Computed values

## rhombohedral Ca<sub>2</sub>Zn<sub>3</sub>Si (space group R-3m, No. 166)
r2SCAN results
frequency of the lowest Γ-point optical mode (negative values denote imaginary frequencies): 100.9 cm^-1

## trigonal ScInAlN<sub>3</sub> (space group P3m1, No. 156), -0.75% axial strain in the [1-100] direction
HSE06 results
calculated energy gap: 2.85 eV

## tetragonal YAg<sub>2</sub>GaS<sub>4</sub> (space group I-4, No. 82)
MACE-MPA-0 (machine-learned potential) results
K<sub>0</sub>: 48 GPa

## rhombohedral ordered PbS<sub>0.75</sub>Te<sub>0.25</sub> (space group R3m, No. 160)
r2SCAN results
heat of formation: -0.47 eV/atom

## tetragonal ScCo<sub>2</sub>Ag (space group P4/mmm, No. 123)
PBEsol results
mean atomic volume: 13.8 Å^3/atom

## rhombohedral K<sub>3</sub>PS<sub>3</sub> (space group R3m, No. 160)
evGW0+BSE results
E<sub>b</sub> (lowest direct exciton): 1.314 eV
lowest bright exciton energy: 4.217 eV
BSE refractive index at 589 nm: 1.976

## Na2LiRhH6 (space group P-3m1)
LDA results
mean atomic volume: 10.8 Å^3/atom

## cubic TiNbV<sub>4</sub> (space group F-43m, No. 216)
SevenNet-0 (machine-learned potential) results
longitudinal wave velocity of the polycrystalline aggregate: 5.924 km/s
polycrystalline transverse sound velocity: 2.384 km/s
θ<sub>D</sub> from the mean sound velocity: 325.9 K

## Fe3Ga (space group Immm), +2% uniaxial strain along [010]
PET-OMat-S (machine-learned potential) results
strain energy: 1.072 meV per atom
uniaxial normal stress (compression negative): 1.488 GPa

## trigonal ordered Si<sub>0.5</sub>Ge<sub>0.25</sub>Sn<sub>0.25</sub> (space group P3m1, No. 156), (10-10) in-plane biaxial strain of -2%
GFN1-xTB (tight binding) results
mean atomic volume: 24.0 Å^3/atom

## rhombohedral SiO<sub>2</sub> (silicon(IV) oxide) (space group R32, No. 155), pressure: 5 GPa
r2SCAN results
mean atomic volume: 14.7 Å^3/atom
observed: SiO2 (P3221) at ambient pressure: volume = 12.56 Å³/atom (diffraction)

## ZrNi3B (space group Pm-3m)
HSE06 results
heat of formation: -0.29 eV/atom

## orthorhombic Hf<sub>2</sub>ZrTiO<sub>8</sub> (space group Cmm2, No. 35)
DD-RSH-CAM results
calculated energy gap: 5.52 eV

## rhombohedral ordered Mg<sub>0.4</sub>Zn<sub>0.6</sub>S (space group R3m, No. 160)
revM06 results
calculated direct gap E<sub>g</sub>,dir: 5.120 eV

## tetragonal AgCu<sub>2</sub>SbSe<sub>4</sub> (space group I-42m, No. 121)
r2SCAN results
D(E) averaged from about 0.2 eV below to about 0.2 eV above E<sub>F</sub>: 0.098 states/eV per atom

## monoclinic Co<sub>2</sub>NiSi<sub>3</sub>P<sub>6</sub> (space group C2, No. 5)
r2SCAN results
frequency of the lowest Γ-point optical mode (negative values denote imaginary frequencies): 70.72 cm^-1

## hexagonal RbYS<sub>2</sub> (space group P6<sub>3</sub>/mmc, No. 194), (10-10) in-plane biaxial strain of +1.5%
r2SCAN50+SOC results
mean atomic volume: 27.6 Å^3/atom
observed: unstrained RbYS2 (R-3m): volume = 26.95 Å³/atom (302 K, diffraction)

## MgMnPt4Au2N2 (space group I4/mmm), on the lattice of MgMnNi4Au2N2
PET-OMat-S (machine-learned potential) results
remark: without LO-TO splitting
highest optical phonon frequency at Γ: 910 cm^-1

## monoclinic GaAl<sub>5</sub>Sb<sub>5</sub>As (space group Cm, No. 8)
PET-OMAD-S (machine-learned potential) results
G<sub>H</sub>: 29.27 GPa
modulus of elasticity (Hill average): 74.17 GPa
Poisson's ratio (Voigt–Reuss–Hill average): 0.267
H<sub>V</sub> (empirical estimate): 4.420 GPa
longitudinal wave velocity of the polycrystalline aggregate: 4.573 km/s
polycrystalline transverse sound velocity: 2.579 km/s

## KHF (space group C2/m)
SCAN+rVV10 results
mean atomic volume: 16.7 Å^3/atom

## GaAl3N3As (space group Cm)
PET-MAD-S 1.6 (machine-learned potential) results
remark: without LO-TO splitting
highest optical phonon frequency at Γ: 672 cm^-1

## tetragonal B<sub>3</sub>N<sub>2</sub>P (space group I-4m2, No. 119)
r2SCAN results
unit cell dimension a: 2.785 angstrom
c-axis length: 11.87 angstrom
ρ<sub>calc</sub>: 3.300 g cm⁻³
average nearest-neighbour interatomic distance: 1.676 angstrom
minimum distance from N to its nearest neighbors: 1.636 angstrom
longest N–neighbour distance in the first coordination sphere: 1.642 angstrom

## CsCl-type ruthenium monoaluminide, -3% axial strain in the [111] direction
r2SCAN results
frequency of the lowest Γ-point optical mode (negative values denote imaginary frequencies): 314.8 cm^-1
phonon contribution to the basal-plane electrical resistivity at 300 K: 6.811 μΩ·cm
phonon-limited electrical resistivity ρ<sub>c</sub> at 300 K: 6.417 μΩ·cm
λ: 0.382
electronic mean free path at T = 300 K: 8.991 nm
observed: unstrained RuAl (Pm-3m): resistivity = 14.3 μΩ cm (polycrystal, 300 K, van der Pauw)

## Al3PSb2 (space group Imm2)
DD-r2SCANH results
calculated energy gap: 1.55 eV